DFT results

La2InO2 (lanthanum indium oxide) (space group I4/mmm), -0.8% (001) biaxial strain / DFT (PBEsol) / volume: 23 A^3/atom
Sc2ZnCoGa4 intermetallic (space group Amm2) / MACE-MPA-0 (machine-learned potential) / Hill-averaged shear modulus G_H: 55.87 GPa / Young's modulus (Voigt–Reuss–Hill average): 139.9 GPa / Poisson's ratio (Hill): 0.252 / longitudinal acoustic velocity (polycrystalline average): 5.154 km s⁻¹ / transverse wave speed c_T in a polycrystalline solid: 2.969 km s⁻¹ / θ_D from the mean sound velocity: 388.3 K
BaMgCu2P2 (barium magnesium copper phosphide) (space group P-3m1), -1.5% (10-10) biaxial strain / HSE06 hybrid DFT / calculated E_g: 0.0 eV
Sc3ZnC (scandium zinc carbide) (space group Cmcm) / HSE06 hybrid DFT / heat of formation: -0.5 eV atom⁻¹
Cd2TaN3 (cadmium tantalum nitride) (space group C2/m), uniaxial ε_[100] = +2.4%, ε_⊥ = 0 / HSE06 hybrid DFT / average nearest-neighbor distance ⟨d_NN⟩: 2.180 angstrom / minimum first-shell distance around N: 2.073 angstrom / longest N bond length in the first coordination shell: 2.496 angstrom
Ba3Bi2S7 (space group I4/mmm) / MACE-MPA-0 (machine-learned potential) (remark: without LO-TO splitting) / highest-frequency Γ mode without LO–TO splitting: 332 1/cm
chalcopyrite CuAlS2 (space group I-42d), +0.5% (001) biaxial strain / HSE06 hybrid DFT / ε_zz (z normal to the (001) plane): -0.676 %
SnSbAs2 (space group R3m) / DFT-LDA / bulk modulus K: 46 GPa
PbSn2HgSe4 (lead tin mercury selenide) (space group P2/m) / PET-OMat-S (machine-learned potential) / volume: 28 A^3/atom
W3ZrS7Te (space group P3m1) / HSE06+D3(BJ) (remark: doubtful: it includes the strain energy of another functional's geometry) / heat of formation: -0.9 eV atom⁻¹
Nb2PtSi2 (space group Immm) / DFT (PBEsol) (remark: without LO-TO splitting) / highest-frequency Γ mode without LO–TO splitting: 518 1/cm
TiRuSi (titanium ruthenium silicide) (space group Pnma), -4.5% (001) biaxial strain / HSE06 hybrid DFT / electronic density of states near the Fermi level (within about 0.4 eV): 0.161 states/eV per atom / E(ε) − E(0): 41.09 meV per atom / average in-plane stress (σ_xx + σ_yy)/2 (tensile > 0): -11.45 GPa
Ti4AuAsC2 (space group P-6m2) / MACE-MPA-0 (machine-learned potential) / C44: 49.83 GPa / Poisson's ratio (Hill): 0.329 / longitudinal acoustic velocity (polycrystalline average): 5.396 km s⁻¹ / transverse wave speed c_T in a polycrystalline solid: 2.725 km s⁻¹ / θ_D from the mean sound velocity: 380.7 K
Ti8Fe3Ag intermetallic (space group P4/mmm) / EAM (force field) / volume: 16 A^3/atom
Fe4CoGa2 intermetallic (space group R-3m) / DFT (PBEsol) / heat of formation: -0.2 eV atom⁻¹
Cu2HgSnSTe3 (space group Cm) / PET-OMAD-S (machine-learned potential) / bulk modulus K: 52 GPa
Sr2ZnAg4Ga3 intermetallic (space group P-4m2) / r2SCAN meta-GGA / electronic density of states near the Fermi level (within about 0.2 eV): 0.503 states/eV per atom
CaSiF6 (space group R-3) / optPBE-vdW / heat of formation: -3.6 eV atom⁻¹; vs expt.: CaSiF6 (tetragonal): formation enthalpy = -2824 kJ/mol (298.15 K)
Li4H16PN3C4O12 (space group P1) / HSE06+D3 / calculated E_g: 7.1 eV
CdGeCl6 (space group R-3) / optB88-vdW / electron effective mass m*: 0.37 m₀
Mo2TaNbAs6 (molybdenum tantalum niobium arsenide) (space group Cm), 6 GPa / r2SCAN+D3(BJ)+SOC / electronic density of states near the Fermi level (within about 0.2 eV): 0.415 states/eV per atom
rock salt InSe / r2SCAN meta-GGA / heat of formation: -0.5 eV atom⁻¹; vs expt.: InSe (R3m): formation enthalpy = -118 kJ/mol (at 298 K)
rhombohedral WS2 / rev-vdW-DF2 / m_h* (harmonic average over directions): 0.679 m₀; vs expt.: WS2 (single-layer 2H, P63/mmc): hole mass = 0.45 m_e (monolayer, doped, 85 K, ARPES)
Rb2FeF5 (rubidium iron fluoride) (space group P4/mmm), uniaxial strain ∥ [001]: +1.5% / r2SCAN meta-GGA / highest spin magnetic moment among all atomic sites: 4.220 Bohr magnetons / E(ε) − E(0): 1.068 meV per atom / uniaxial stress (+ tensile, − compressive): 1.349 GPa; vs expt.: unstrained Rb2FeF5 (Pnma): ordered moment = 3.4 μB (for Fe, extrapolated to low temperature, non-collinear, neutron diffraction)